Simulation summary

Measurements on CdTe (F-43m) find an electronic permittivity of 7.2 (zincblende, 300 K). Calculations on cadmium telluride (CdTe) [F-43m, No. 216] with DFT (r2SCAN) (remark: a coarse k-mesh leaves it low) yield a high-frequency dielectric constant of 7.2.
When BeSe (F-43m) is measured, the electronic permittivity is 6.1. With DFT (r2SCAN), we obtain for beryllium selenide (BeSe) [F-43m, No. 216] (remark: a coarse k-mesh leaves it low) a high-frequency dielectric constant of 5.5.
Calculations on magnesium germanium phosphide (MgGeP<sub>2</sub>) [I-42d, No. 122] with DFT (r2SCAN) (remark: a coarse k-mesh leaves it low) yield a high-frequency dielectric constant of 8.0.